Calculated properties

1. CuIr (space group P-3m1), on the lattice of RuIr: PBEsol ab-plane ρ × λ 6.634 10⁻¹⁶ Ω m², out-of-plane (c-axis) ρλ product 8.849 10⁻¹⁶ Ω m²
2. AuGa2 (space group Fm-3m), +3% uniaxial strain along [001]: r2SCAN ab-plane ρ × λ 10.97 10⁻¹⁶ Ω m², out-of-plane (c-axis) ρλ product 9.360 10⁻¹⁶ Ω m², strain energy E_s 2.352 meV per atom, uniaxial stress (tension positive) 1.327 GPa
3. gamma-TiCu (space group P4/nmm), at 3 GPa: r2SCAN ab-plane ρ × λ 9.549 10⁻¹⁶ Ω m², out-of-plane (c-axis) ρλ product 15.67 10⁻¹⁶ Ω m²
4. β-Sn, at 8 GPa: PW91 ab-plane ρ × λ 7.629 10⁻¹⁶ Ω m², out-of-plane (c-axis) ρλ product 8.893 10⁻¹⁶ Ω m²
5. δ′-NbN (space group P6_3/mmc): PBE ab-plane ρ × λ 25.83 10⁻¹⁶ Ω m², out-of-plane (c-axis) ρλ product 17.61 10⁻¹⁶ Ω m²
6. TiTaWC3 (space group I4mm): PBEsol ab-plane ρ × λ 7.421 10⁻¹⁶ Ω m², out-of-plane (c-axis) ρλ product 20.44 10⁻¹⁶ Ω m², ν (Hill average) 0.230, longitudinal sound speed in the polycrystalline material 7.208 km/s, v_t (polycrystal) 4.267 km/s, elastic Debye temperature θ_D 645.4 K
7. WMoBSi (space group P3m1): PBEsol ab-plane ρ × λ 9.740 10⁻¹⁶ Ω m², out-of-plane (c-axis) ρλ product 8.115 10⁻¹⁶ Ω m²
8. Al (space group I4_1/amd): PBEsol ab-plane ρ × λ 5.061 10⁻¹⁶ Ω m², out-of-plane (c-axis) ρλ product 4.325 10⁻¹⁶ Ω m²
9. CsCl-type RuAl, +2.4% biaxial strain in the (001) plane, other dimensions held: optB88-vdW ab-plane ρ × λ 5.940 10⁻¹⁶ Ω m², out-of-plane (c-axis) ρλ product 5.582 10⁻¹⁶ Ω m², mean in-plane normal stress in the tension-positive convention 9.775 GPa
10. TiAl2 (space group I4/mmm): PBEsol ab-plane ρ × λ 13.07 10⁻¹⁶ Ω m², out-of-plane (c-axis) ρλ product 13.60 10⁻¹⁶ Ω m²
11. NiAgCu2 (space group I4/mmm): PBEsol ab-plane ρ × λ 10.08 10⁻¹⁶ Ω m², out-of-plane (c-axis) ρλ product 7.810 10⁻¹⁶ Ω m², ν (Hill average) 0.357, longitudinal sound speed in the polycrystalline material 4.898 km/s, v_t (polycrystal) 2.309 km/s, elastic Debye temperature θ_D 334.4 K
12. hcp Li (space group P6_3/mmc): revPBE+D3(BJ) ab-plane ρ × λ 8.556 10⁻¹⁶ Ω m², out-of-plane (c-axis) ρλ product 9.210 10⁻¹⁶ Ω m²
13. Ru2GeTi (space group P4/mmm): PBEsol ab-plane ρ × λ 17.81 10⁻¹⁶ Ω m², out-of-plane (c-axis) ρλ product 43.82 10⁻¹⁶ Ω m², ν (Hill average) 0.321, longitudinal sound speed in the polycrystalline material 6.133 km/s, v_t (polycrystal) 3.151 km/s, elastic Debye temperature θ_D 438.4 K; vs experiment: Ru2GeTi (Fm-3m): Debye temperature 487 K (polycrystal, calorimetric, low-temperature heat capacity)
14. WTaN2 (space group P3m1): r2SCAN ab-plane ρ × λ 9.060 10⁻¹⁶ Ω m², out-of-plane (c-axis) ρλ product 14.05 10⁻¹⁶ Ω m²
15. hR3-CaSi2: PBEsol ab-plane ρ × λ 38.29 10⁻¹⁶ Ω m², out-of-plane (c-axis) ρλ product 33.95 10⁻¹⁶ Ω m²
16. Ag (space group Fm-3m), -3% biaxial strain in the (001) plane: PBEsol ab-plane ρ × λ 8.319 10⁻¹⁶ Ω m², out-of-plane (c-axis) ρλ product 8.185 10⁻¹⁶ Ω m², mean in-plane normal stress in the tension-positive convention -3.675 GPa
17. rock-salt NbC (space group Fm-3m), +1.5% uniaxial strain along [001], other dimensions held: PBEsol ab-plane ρ × λ 7.113 10⁻¹⁶ Ω m², out-of-plane (c-axis) ρλ product 7.225 10⁻¹⁶ Ω m², strain energy E_s 5.092 meV per atom, uniaxial stress (tension positive) 9.803 GPa
18. HfZrN2 (space group P-6m2): PBEsol ab-plane ρ × λ 27.73 10⁻¹⁶ Ω m², out-of-plane (c-axis) ρλ product 6.537 10⁻¹⁶ Ω m², ν (Hill average) 0.249, longitudinal sound speed in the polycrystalline material 6.782 km/s, v_t (polycrystal) 3.922 km/s, elastic Debye temperature θ_D 572.6 K
19. hexagonal MoP, at 4 GPa: PBEsol ab-plane ρ × λ 12.35 10⁻¹⁶ Ω m², out-of-plane (c-axis) ρλ product 8.902 10⁻¹⁶ Ω m²
20. beta′-CuZn, -1% biaxial strain in the (111) plane: PBE ab-plane ρ × λ 7.261 10⁻¹⁶ Ω m², out-of-plane (c-axis) ρλ product 7.198 10⁻¹⁶ Ω m², strain energy E_s 2.087 meV per atom, mean in-plane normal stress in the tension-positive convention -2.683 GPa
21. W2Ta (space group I4/mmm): PBEsol ab-plane ρ × λ 9.165 10⁻¹⁶ Ω m², out-of-plane (c-axis) ρλ product 10.74 10⁻¹⁶ Ω m²
22. Ta2HfC3 (space group I4/mmm): PBEsol ab-plane ρ × λ 9.370 10⁻¹⁶ Ω m², out-of-plane (c-axis) ρλ product 8.716 10⁻¹⁶ Ω m², ν (Hill average) 0.211, longitudinal sound speed in the polycrystalline material 6.580 km/s, v_t (polycrystal) 3.983 km/s, elastic Debye temperature θ_D 584.0 K
23. Hf2ZrC2N (space group P-3m1): PBEsol ab-plane ρ × λ 13.23 10⁻¹⁶ Ω m², out-of-plane (c-axis) ρλ product 24.99 10⁻¹⁶ Ω m², ν (Hill average) 0.197, longitudinal sound speed in the polycrystalline material 6.785 km/s, v_t (polycrystal) 4.170 km/s, elastic Debye temperature θ_D 595.8 K
24. body-centered cubic Rb, -1.6% biaxial strain in the (001) plane: PBE+SOC ab-plane ρ × λ 22.15 10⁻¹⁶ Ω m², out-of-plane (c-axis) ρλ product 22.18 10⁻¹⁶ Ω m², mean in-plane normal stress in the tension-positive convention -0.098 GPa
25. tetragonal YC2, at 12 GPa: PBEsol ab-plane ρ × λ 10.84 10⁻¹⁶ Ω m², out-of-plane (c-axis) ρλ product 7.740 10⁻¹⁶ Ω m²
26. RuCuAl (space group I4mm), on the lattice of NiCuAl: r2SCAN ab-plane ρ × λ 5.993 10⁻¹⁶ Ω m², out-of-plane (c-axis) ρλ product 12.13 10⁻¹⁶ Ω m²
27. Mo2CAl (space group P-6m2), on the lattice of Mo2CSi: PBEsol ab-plane ρ × λ 8.330 10⁻¹⁶ Ω m², out-of-plane (c-axis) ρλ product 23.20 10⁻¹⁶ Ω m²
28. Cu (space group Fm-3m), -1.6% biaxial strain in the (001) plane: r2SCAN ab-plane ρ × λ 6.554 10⁻¹⁶ Ω m², out-of-plane (c-axis) ρλ product 6.432 10⁻¹⁶ Ω m², strain energy E_s 2.568 meV per atom, mean in-plane normal stress in the tension-positive convention -2.598 GPa
29. B2 AuZn (space group Pm-3m), +1% uniaxial strain along [111]: PBE ab-plane ρ × λ 8.515 10⁻¹⁶ Ω m², out-of-plane (c-axis) ρλ product 8.192 10⁻¹⁶ Ω m², strain energy E_s 0.944 meV per atom, uniaxial stress (tension positive) 1.854 GPa
30. hexagonal MgB2, at 5 GPa: LDA ab-plane ρ × λ 8.012 10⁻¹⁶ Ω m², out-of-plane (c-axis) ρλ product 9.934 10⁻¹⁶ Ω m²
31. breithauptite (NiSb), +3% uniaxial strain along [0001], other dimensions held: PBEsol ab-plane ρ × λ 9.445 10⁻¹⁶ Ω m², out-of-plane (c-axis) ρλ product 10.16 10⁻¹⁶ Ω m², strain energy E_s 8.784 meV per atom, uniaxial stress (tension positive) 5.519 GPa
32. B1 ZrN, +3.6% biaxial strain in the (001) plane: PBE ab-plane ρ × λ 7.266 10⁻¹⁶ Ω m², out-of-plane (c-axis) ρλ product 6.521 10⁻¹⁶ Ω m², strain energy E_s 48.63 meV per atom, mean in-plane normal stress in the tension-positive convention 16.63 GPa